r²SCAN0 gives Cs₂CdGe₃S₈ in P2₁2₁2₁, no. 19 a calculated band gap of 4.54 eV. Experiment gives Cs2CdGe3S8 (P212121) a band gap of 3.38 eV (orthorhombic).
vdW-DF2 gives triclinic copper tungstate a Cu spin moment of 0.57 μ_B. When it is measured, the ordered moment is 0.67 μB (triclinic cuproscheelite, for Cu).
DFT (PBE) gives antifluorite magnesium plumbide a unit-cell parameter a of 6.922 Å. In the lab, it shows a = 6.836 Å (300 K).
vdW-DF-cx gives half-Heusler GdPdBi a Gd spin moment of 6.95 μ_B.
r²SCAN+D4 gives EuF2 in Fm-3m an E_form of -4.12 eV/atom. As measured, it has a formation enthalpy of -4.105 eV/atom (298 K, Knudsen effusion with gas dissociation energy).
revPBE gives CsPbI₂Br in Pnma, no. 62 a unit-cell parameter a of 9.245 Å, a b-axis length of 12.090 Å and a c of 9.017 Å.
vdW-DF2 gives hexagonal close-packed technetium a speed of sound for longitudinal waves of 6.18 km s⁻¹, a S-wave velocity VS of 3.31 km s⁻¹ and a θD of 441 K. Experimentally, it has a longitudinal speed of sound of 6220 m/s (hcp, polycrystal, 298 K), a transverse speed of sound of 3.27 km/s (hcp, polycrystal, 298 K) and a Debye temperature of 454 K (compiled low-temperature limit).
HSEsol predicts that CdCl2-type cobalt chloride has a calculated band gap of 3.97 eV. Measurements on it find an optical gap of 3.35 eV (single crystal, charge-transfer absorption edge).
HSEsol predicts that orthorhombic strontium bismuth niobate has a unit-cell parameter a of 24.762 Å, a b-axis length of 5.509 Å and a c of 5.526 Å. In experiments on it, a = 25, b = 5.506, c = 5.506 Å (diffraction, on the paper's own axes).
rVV10 predicts that B2 LuIr has a unit-cell parameter a of 3.384 Å. When it is measured, a = 3.33 Å (CsCl type).
LC-ωPBE predicts that RbY(TeO₃)₂ in Pnma, no. 62 (with r2SCAN cell and atomic positions) has a calculated Eg^dir of 9.40 eV.
r2SCAN meta-GGA predicts that Na₂Ga₂GeS₆ in Fdd2, no. 43 has an E_form of -0.97 eV/atom.
rVV10 gives cubic trivanadium silicide a rigidity modulus μ of the isotropic aggregate of 57.4 GPa, an E_iso of 157 GPa, a polycrystalline Poisson's ratio ν of 0.367, a c11 of 257 GPa, a c12 of 168 GPa and a c13 of 168 GPa. In the lab, it shows a Young's modulus of 213 GPa (ultrasonic), a Poisson's ratio of 0.298, a C11 of 233.6 GPa (A15, single crystal, 77 K) and a C12 of 120.9 GPa (A15, single crystal, 298 K).
HSE06 hybrid DFT gives yttrium nickel borocarbide (YNi₂B₂C) in I4/mmm, no. 139 a compression modulus of 194 GPa. Experiment gives YNi2B2C (I4/mmm) a bulk modulus of 180 GPa (body-centred tetragonal borocarbide, single crystal, resonant ultrasound spectroscopy).
QSGW gives cristobalite-type boron phosphate (with r2SCAN cell and atomic positions) a calculated Eg^dir of 13.03 eV.
OFR2 predicts that L12 Fe₃Pt has an E_form of -0.06 eV/atom.
B3LYP predicts that C15 NdPt₂ has a mean atomic volume of 20.3 Å³/atom. Experimentally, it has a volume of 18.98 Å³/atom (diffraction).
r²SCAN+D3 predicts that chromium(III) fluoride (CrF₃) in R-3c, no. 167 (remark: D3 may have made this false; in its own antiferromagnetic order) has a magnetic moment per atom of 0.00 μB per atom.
B3LYP predicts that D022 tantalum trialuminide has a unit-cell parameter a of 3.858 Å and a c of 8.599 Å. In the lab, it shows a = 3.851, c = 8.558 Å (D0_22).
r²SCANh gives Heusler Rh2MnSn in Fm-3m a mean atomic volume of 15.2 Å³/atom. In experiments on it, the volume is 15.27 Å³/atom (diffraction).
DFT (PBEsol) predicts that zinc aluminate spinel in Fd-3m, no. 227 has an εs of 9.0. When it is measured, the static permittivity is 8.5 (spinel, ceramic, microwave frequency).
revPBE predicts that spinel sodium molybdate has an ε_inf of 2.77.
DFT (PBE) gives rhombohedral chromium tribromide (remark: without LO-TO splitting) a top zone-centre optical mode of 290 cm⁻¹. In experiments on CrBr3 (R-3), the highest zone-centre phonon is 278 cm⁻¹ (rhombohedral BiI3 type, single crystal, Raman spectroscopy).
r²SCAN+D4 gives Cs2KMnF6 in Fm-3m a calculated Eg^dir of 1.21 eV.
DFT (PBE) predicts that cubic calcium fluoride (remark: of the electrons alone, at long wavelengths) has an optical index n of 1.50 and a birefringence of 0.000. Measurements on it find a refractive index of 1.433 (fluorite, at 589 nm). Measurements on CaF2 (Fm-3m) find a size of the birefringence of 0.0025 (evaporated film, from columnar microstructure, optic axis normal to film).
r²SCAN+D3 gives PdH in Fm-3m a c33 of 226 GPa, a c44 of 67.7 GPa and a c66 of 67.7 GPa.
HSE06 hybrid DFT gives malayaite (CaSnSiO₅) an E_form of -2.59 eV/atom.
DFT (PBEsol) predicts that Ca₅(BO₃)₃F in Cm, no. 8 has a unit-cell parameter a of 8.091 Å, a b-axis length of 15.992 Å, a c of 3.514 Å and an angle β between lattice vectors a and c of 100.61 °. Experiment gives it a = 8.129, b = 16.051, c = 3.539 Å (diffraction structure determination, on the paper's own axes).
AM05 gives Pb₄Ga₄GeS₁₂ in P-42₁c, no. 114 a calculated Eg^dir of 2.43 eV. As measured, it has a band gap of 2.35 eV (optical spectrum).
optB88-vdW gives chalcopyrite cadmium tin phosphide in I-42d, no. 122 a mean atomic volume of 26.1 Å³/atom.
LC-ωPBE gives 2H-tungsten diselenide in P6₃/mmc, no. 194 (geometry optimized at the r²SCAN+rVV10 level) a calculated band gap of 5.43 eV. Measurements on it find a band gap of 1.2 eV (layer-type).
DFT (PBE) predicts that B6P in R-3m has a unit-cell parameter a of 5.992 Å and a c of 11.853 Å. In the lab, B6P (R-3m) shows a = 5.984, c = 11.85 Å (boron carbide type, 300 K, X-ray diffraction).